Calculated properties

PBEsol gives La2AgAl (space group P4/mmm, tetragonal) (at 6 gigapascals) a cell length a of 3.437 Å, a length of lattice vector c of 8.064 Å, a crystal density of 7.193 g/cc, an average nearest-neighbor distance of 3.153 Å and an Al-site bond length averaged over the 8 nearest neighbours of 3.149 Å.
PBE gives 4H-SiC ([0001] axis strained uniaxially by +2%) a cell length a of 3.089 Å, a length of lattice vector c of 10.33 Å, a crystal density of 3.119 g/cc, an average nearest-neighbor distance of 1.899 Å, a minimum first-shell coordination distance d_min of C of 1.898 Å and a first-shell C bond distance (max.) of 1.934 Å. Experimentally, unstrained SiC (4-layer polytype, P63mc) has a density of 3.21 g/cm³ (ceramic, sintered, mixed 4H/6H, powder with 0.6 wt% O). Experimentally, unstrained SiC (4H, P63mc) has a = 3.08 Å (may contain about 1 at% Al, X-ray diffraction).
PBEsol gives Cd3SeTe2 (space group C2, monoclinic) ((001)-plane biaxial strain: +3%) a cell length a of 7.769 Å, a unit-cell parameter b of 4.631 Å, a length of lattice vector c of 9.741 Å, a crystal density of 6.362 g/cc, an average nearest-neighbor distance of 2.772 Å and a minimum first-shell coordination distance d_min of Te of 2.831 Å.
PBEsol gives monoclinic KO3Cl a cell length a of 4.626 Å, a unit-cell parameter b of 5.597 Å, a length of lattice vector c of 7.049 Å, a crystal density of 2.359 g/cc, an average nearest-neighbor distance of 1.757 Å and a lattice parameter β (conventional cell) of 109.0 °. In experiments on it, a = 4.657, b = 5.591, c = 7.099 Å (single crystal, single-crystal X-ray diffraction, on the paper's own axes) and the density is 2.32 g/cm³ (monoclinic, specific gravity).
PBEsol gives ordered Mg0.8Zn0.2O (space group R-3m, rhombohedral) a cell length a of 2.988 Å, a length of lattice vector c of 36.52 Å, a crystal density of 4.279 g/cc and an average nearest-neighbor distance of 2.106 Å.
PBE gives FeCo2Ni (space group I4/mmm, tetragonal) a cell length a of 3.532 Å, a length of lattice vector c of 7.114 Å, a crystal density of 8.697 g/cc and an average nearest-neighbor distance of 2.497 Å.
PBE predicts that MgZrCSe (space group P3m1, trigonal) has a cell length a of 3.955 Å, a length of lattice vector c of 6.581 Å, a crystal density of 3.846 g/cc and an average nearest-neighbor distance of 2.216 Å.
PBE predicts that GeSi3O8 (space group C2) (-0.5% biaxial strain in the (001) plane) has a cell length a of 7.170 Å, a unit-cell parameter b of 7.167 Å, a length of lattice vector c of 7.104 Å, a crystal density of 2.592 g/cc, an average nearest-neighbor distance of 1.639 Å and a minimum first-shell coordination distance d_min of Ge of 1.753 Å.
PBE predicts that ordered Ta0.8Nb0.2C (space group R-3m, rhombohedral) has a cell length a of 3.168 Å, a length of lattice vector c of 38.79 Å, a crystal density of 12.96 g/cc, an average nearest-neighbor distance of 2.236 Å, a minimum first-shell coordination distance d_min of C of 2.228 Å and a first-shell C bond distance (max.) of 2.249 Å.
PBE predicts that BaGe (space group Cmcm, orthorhombic) ([100] axis strained uniaxially by -1%) has a cell length a of 5.045 Å, a unit-cell parameter b of 12.29 Å, a length of lattice vector c of 4.355 Å, a crystal density of 5.165 g/cc, an average nearest-neighbor distance of 3.068 Å and a minimum first-shell coordination distance d_min of Ge of 2.685 Å. As measured, BaGe (Cmcm) has a = 5.057, b = 11.942, c = 4.299 Å (diffraction, on the paper's own axes).
PBE gives Co2PI (space group P-6m2, hexagonal) a cell length a of 3.389 Å, a length of lattice vector c of 6.421 Å, a crystal density of 7.167 g/cc, an average nearest-neighbor distance of 2.419 Å, a minimum first-shell coordination distance d_min of P of 2.285 Å and a first-shell P bond distance (max.) of 2.285 Å.
PBE gives ordered Hf0.5Zr0.25Ti0.25O2 (space group P2, monoclinic) a cell length a of 5.601 Å, a unit-cell parameter b of 5.607 Å, a length of lattice vector c of 5.927 Å, a crystal density of 6.313 g/cc, an average nearest-neighbor distance of 2.020 Å and a lattice parameter β (conventional cell) of 118.1 °.
rev-vdW-DF2 predicts that PbCdTe2 (space group P-6m2) (at 3 GPa) has a cell length a of 4.381 Å, a length of lattice vector c of 17.74 Å, a crystal density of 6.473 g/cc, an average nearest-neighbor distance of 2.828 Å, a minimum first-shell coordination distance d_min of Te of 2.723 Å and a first-shell Te bond distance (max.) of 3.006 Å.
PBE gives CoNiSi4 (space group P4/mmm, tetragonal) ([001] axis strained uniaxially by +1.5%) a cell length a of 3.790 Å, a length of lattice vector c of 5.446 Å, a crystal density of 4.880 g/cc, an average nearest-neighbor distance of 2.324 Å, a minimum first-shell coordination distance d_min of Ni of 2.349 Å and a first-shell Ni bond distance (max.) of 2.349 Å.
PBE predicts that ordered Hf0.5Ti0.5O2 (space group Pnc2, orthorhombic) ((001)-plane biaxial strain: -1.2%) has a cell length a of 5.016 Å, a unit-cell parameter b of 4.731 Å, a length of lattice vector c of 5.810 Å, a crystal density of 6.994 g/cc, an average nearest-neighbor distance of 1.917 Å and a minimum first-shell coordination distance d_min of O of 1.855 Å. As measured, unstrained Hf0.5Ti0.5O2 (Pbcn) has a density of 7.21 g/cm³.
PBEsol predicts that ordered Zr0.75Ti0.25O2 (space group P-4m2, tetragonal) (at 10 gigapascals) has a cell length a of 3.488 Å, a length of lattice vector c of 10.08 Å, a crystal density of 6.088 g/cc, an average nearest-neighbor distance of 2.020 Å, a minimum first-shell coordination distance d_min of Ti of 1.976 Å and a first-shell Ti bond distance (max.) of 1.976 Å.
r2SCAN gives Zn3SSe2 (space group Cmc21, orthorhombic) ((100)-plane biaxial strain: -1.5%) a cell length a of 11.96 Å, a unit-cell parameter b of 6.710 Å, a length of lattice vector c of 6.358 Å, a crystal density of 5.028 g/cc, an average nearest-neighbor distance of 2.360 Å and a minimum first-shell coordination distance d_min of S of 2.320 Å.
PBE+D3(BJ) gives ordered BiScSe1.5Te1.5 (space group Cm, monoclinic) (at 3 gigapascals) a cell length a of 14.19 Å, a unit-cell parameter b of 3.814 Å, a length of lattice vector c of 9.310 Å, a crystal density of 7.430 g/cc, an average nearest-neighbor distance of 2.805 Å and a minimum first-shell coordination distance d_min of Se of 2.700 Å.
PBEsol gives CoNiGeSi (space group P21/m, monoclinic) ((001)-plane biaxial strain: -4.5%) a cell length a of 4.957 Å, a unit-cell parameter b of 3.092 Å, a length of lattice vector c of 6.160 Å, a crystal density of 7.679 g/cc, an average nearest-neighbor distance of 2.255 Å and a minimum first-shell coordination distance d_min of Ge of 2.313 Å.
r2SCAN predicts that BaHfSi3O9 (space group P-6c2, hexagonal) ((0001)-plane biaxial strain: +0.8%) has a cell length a of 6.818 Å, a length of lattice vector c of 9.947 Å, a crystal density of 4.513 g/cc, an average nearest-neighbor distance of 1.736 Å, a minimum first-shell coordination distance d_min of Ba of 2.800 Å and a first-shell Ba bond distance (max.) of 2.800 Å. Measurements on unstrained BaHfSi3O9 (P-6c2) find a = 6.773, c = 10.005 Å (diffraction).
PBEsol gives Li2SrNb2O7 (space group Cmcm) a cell length a of 17.96 Å, a unit-cell parameter b of 5.584 Å, a length of lattice vector c of 5.570 Å, a crystal density of 4.748 g/cc, an average nearest-neighbor distance of 2.001 Å and a minimum first-shell coordination distance d_min of Nb of 1.860 Å. Experimentally, it has a = 18.007, b = 5.598, c = 5.592 Å (diffraction, on the paper's own axes).
PBE+D3(BJ) predicts that CuBiBr2I2 (space group P2/m, monoclinic) (at 4.5 gigapascals) has a cell length a of 6.145 Å, a unit-cell parameter b of 3.944 Å, a length of lattice vector c of 6.848 Å, a crystal density of 6.875 g/cc, an average nearest-neighbor distance of 2.787 Å and a minimum first-shell coordination distance d_min of I of 2.716 Å.
PBEsol predicts that BaZr3O6 (space group R32, rhombohedral) (at 15 gigapascals) has a cell length a of 5.867 Å, a length of lattice vector c of 12.58 Å, a crystal density of 6.733 g/cc, an average nearest-neighbor distance of 2.087 Å, a minimum first-shell coordination distance d_min of O of 2.011 Å and a first-shell O bond distance (max.) of 2.200 Å.
rev-vdW-DF2 predicts that InB7N8 (space group Amm2) has a cell length a of 2.596 Å, a unit-cell parameter b of 12.82 Å, a length of lattice vector c of 9.373 Å, a crystal density of 3.222 g/cc and an average nearest-neighbor distance of 1.482 Å.